Calculated properties

Task: estimate the RPBE result for the β-ZrSi(0 1 0) surface (slab: large).
Answer: H adsorption energy (RPBE) -0.29 eV, adsorption energy of OH calculated with the RPBE functional -1.458 eV and difference in adsorption energy (H minus OH) calculated with the RPBE functional 1.17 eV

Measurements on AuSn4 (Aea2) find a volume of 24.84 Å³/atom (diffraction).
Q: What does r2SCAN give for eta-AuSn4 (Ccce)?
A: The V/N is 25 Å³/atom.

Task: estimate the HSE06 result for AuI (P4₂/ncm).
Answer: computed band gap Eg 2.4 eV

Q: What does r2SCAN, against HSE06's band edges give for Pb_Sn in Ti₇Sn₃O₂₀ (Cmmm)?
A: The donor CTL below the CB minimum is 3.14 eV, the acceptor ionization energy ΔEA from the valence band edge is 2.44 eV and the trap depth of the deepest defect level, relative to the nearest band edge is 0.87 eV.

Task: estimate the r2SCAN result for BaSm₂PtO₅ (P4/mbm) (remark: 4f moments left out).
Answer: net magnetic moment μ 0.0 μ_B/atom

Task: estimate the r2SCAN result for La₁₀MgGa₉O₃₀ (P1̄).
Answer: net magnetic moment μ 0.0 μ_B/atom

Q: What does RPA, on RPBE's structures give for the Ni₅Al₃(2 2 1) surface (Cmmm)?
A: The hydrogen adsorption energy in the random phase approximation is -0.81 eV, the E_ads^RPA(CO) is -1.40 eV and the E_ads(H) − E_ads(CO) (RPA) is 0.59 eV.

Q: What does r2SCAN+rVV10 give for the YSb₃Te₆(1 0 0) surface (P2₁/m)?
A: The surface formation energy is 0.3 J m-2.

Task: estimate the r2SCAN result for Hg₁₆Cd₁₅PtO₁₆Se₁₆ (P1).
Answer: heat of formation -0.6 eV per atom

Q: What does G0W0 with spin-orbit coupling give for ZnIn₂SnP₄ (I4̄2m)?
A: The computed band gap Eg is 1.4 eV.

Q: What does r2SCAN give for the Ca₂LaSnN(1 0 1) surface (P4/mmm)?
A: The surface formation energy is 1.0 J m-2.

Task: estimate the r2SCAN result for Be₁₅NiO₁₆ (P1).
Answer: B0 218 GPa

Q: What does learned potential, on a structure that it relaxed and DFT didn't give for the (10-12) surface of Y2Ag2InSn (P3m1)?
A: The O adsorption energy from a machine-learned potential (geometry optimized with that potential, not DFT) is -2.61 eV, the E_ads of OH (MLIP energy and geometry, no DFT relaxation) is -2.27 eV and the adsorption energy difference (O minus OH) from a machine-learning interatomic potential at its own optimized geometry without DFT reoptimization is -0.34 eV.

Task: estimate the r2SCAN+rVV10 result for the Bi₂Se₃(0 0 1) surface (C2/m).
Answer: ionization potential (IP) 5.9 eV

Task: estimate the r2SCAN+U result for K₂Li₃FeO₄ (P2₁/c).
Answer: computed band gap Eg 3.5 eV

Q: What does r2SCAN+rVV10 give for Eu₂H₃I (P3̄m1)?
A: The G-modulus is 27 GPa and the E-modulus is 67 GPa.

Q: What does r2SCAN+U give for MgMnSiO4 (Pnma)?
A: The net magnetic moment μ is 0.0 μ_B/atom.

Task: estimate the r2SCAN result for BeCdGe₂P₄ (I4̄).
Answer: G-modulus 51 GPa and E-modulus 127 GPa

Task: estimate the r2SCAN result for NiVO4 (C2/m).
Answer: G-modulus 59 GPa and E-modulus 156 GPa

Task: estimate the r2SCAN result for ThCu₄Ag (F4̄3m).
Answer: net magnetic moment μ 0.0 μ_B/atom

Task: estimate the r2SCAN result for the Zr₃Ge₂(1 0 0) surface (P4/mbm).
Answer: surface formation energy 1.9 J m-2

Task: estimate the r2SCAN result for Co₅Ir₄ (I4/mmm).
Answer: B0 268 GPa

Q: What does HSE06 give for NpTi₂O₆ (C2/m)?
A: The V/N is 12 Å³/atom.

Task: estimate the r2SCAN result for CaHfSb₂ (R3̄m).
Answer: density 6.85 g/cc, energy above the convex hull of competing phases -50 meV atom⁻¹, atomisation energy per atom 4.30 eV per atom and DOS at the Fermi level 0.18 per eV per atom